First-principles data

We ran r²SCAN+U+rVV10 on Pb3MnBr8 in C222 and found that its atomic volume is 35.1 Å^3/atom. We ran r2SCAN on V₄Co₅ in I4/mmm, tetragonal and found that its atomic volume is 11.6 Å^3/atom. We ran r2SCAN on Ac₄FeOS₆ in Cm, monoclinic and found that its atomic volume is 25.0 Å^3/atom. We ran r²SCAN+rVV10 on CsLiPtBr₆ in P312, trigonal and found that its atomic volume is 34.6 Å^3/atom. When AgAlTeSe in I2₁2₁2₁, orthorhombic is calculated with r²SCAN+rVV10, the atomic volume is 27.2 Å^3/atom. When TlCu2InS4 in I-4 is calculated with r2SCAN, the atomic volume is 21.7 Å^3/atom. We ran r2SCAN on U3Ru4Al12 in P63/mmc and found that its atomic volume is 16.7 Å^3/atom. When VOF in Pnma, orthorhombic is calculated with r²SCAN+U, the atomic volume is 9.9 Å^3/atom. When TlHgGaCl₄ in C2/m, monoclinic is calculated with r²SCAN+rVV10, the atomic volume is 33.8 Å^3/atom. When C₁₂H₁₆Cl₂CuN₈ in C2/c, monoclinic is calculated with r²SCAN+rVV10, the atomic volume is 10.1 Å^3/atom. We ran r2SCAN on La₂Pt₄CuAl₃ in P-4m2, tetragonal and found that its atomic volume is 19.2 Å^3/atom. When Rh₂ZnSn₄ in R-3m, rhombohedral is calculated with r2SCAN, the atomic volume is 20.8 Å^3/atom. When RuRhAlGe in F-43m, cubic is calculated with r2SCAN, the atomic volume is 13.4 Å^3/atom. We ran r2SCAN on LiPbYS₃ in C2/m, monoclinic and found that its atomic volume is 22.5 Å^3/atom. When AcFe₂I₈ in Cm, monoclinic is calculated with r²SCAN+U+rVV10, the atomic volume is 43.1 Å^3/atom. We ran r²SCAN+rVV10 on Ca(BF4)2 in C2/m and found that its atomic volume is 10.8 Å^3/atom. Experiment gives Ca(BF4)2 (Pbca) a volume of 12.56 Å³/atom (diffraction).